DFT results

CHGNet 0.3.0+D3(BJ) (machine-learned potential) gives potassium yttrium sulfide (KYS2) [R-3m] a cell volume per atom of 25.2 A^3/atom. Measurements on it find a volume of 25.54 Å³/atom (293 K, diffraction). DFT (PBEsol) predicts that the Ni-Pt compound NiPt [Pm-3m] (at a pressure of 1.5 GPa) has a cell volume per atom of 12.7 A^3/atom. PET-MAD-S 1.6 (machine-learned potential) predicts that HfZrNb2O8 [Pmm2] (-1% biaxial strain in the (001) plane) has a cell volume per atom of 10.7 A^3/atom. PBE+D3(BJ) predicts that nevskite (bismuth monoselenide) [P-3m1] ((0001) in-plane biaxial strain of +0.5%) has a cell volume per atom of 29.2 A^3/atom. Experiment gives unstrained BiSe (Fm-3m) a volume of 26.87 Å³/atom (diffraction). SevenNet-l3i5 (machine-learned potential) predicts that SrCaTi2O6 [Cmmm] (-1% biaxial strain in the (001) plane) has a cell volume per atom of 11.8 A^3/atom. PET-MAD-S 1.6 (machine-learned potential) predicts that hafnium platinum silicide (HfPtSi) [F-43m] ((110) in-plane biaxial strain of +2%) has a cell volume per atom of 19.0 A^3/atom. In the lab, unstrained HfPtSi (Pnma) shows a volume of 15.91 Å³/atom (diffraction). DFT (PBEsol) predicts that scandium indium aluminum nitride (Sc2InAl2N5) [R-3m] (-1% strain applied along the [0001] axis) has a cell volume per atom of 10.3 A^3/atom. AM05 predicts that AlB6N4P3 [Cm] has a cell volume per atom of 8.6 A^3/atom. AM05 predicts that Sr2NbZrO6 [P4/mmm] (at 5 GPa) has a cell volume per atom of 13.3 A^3/atom. PBE+D4 gives CuCaAlAs2 [Pmmm] a cell volume per atom of 24.9 A^3/atom. DFT (PBEsol) predicts that aluminum tantalum niobium oxide (Al2TaNbO8) [Imm2] has a cell volume per atom of 10.3 A^3/atom. DFT (PBE) predicts that indium gallium phosphide (InGaP2) [P3m1] (-1% strain applied along the [1-100] axis) has a cell volume per atom of 23.5 A^3/atom. GFN1-xTB (tight binding) predicts that Ga2In3N4As [Imm2] has a cell volume per atom of 16.9 A^3/atom. DFT (PBE) gives hafnium zirconium nitride (Hf2Zr2N3) [R3m] ((0001) in-plane biaxial strain of +1.6%) a cell volume per atom of 14.0 A^3/atom. DFT (PBEsol) gives Au2BC2 [I4/mmm] (remark: doubtful: it relaxed to a cell whose proportions differ from the given one's by over 8%) a cell volume per atom of 12.7 A^3/atom. DFT (PBEsol) gives vanadium molybdenum nitride (VMoN2) [P-6m2] a cell volume per atom of 9.1 A^3/atom.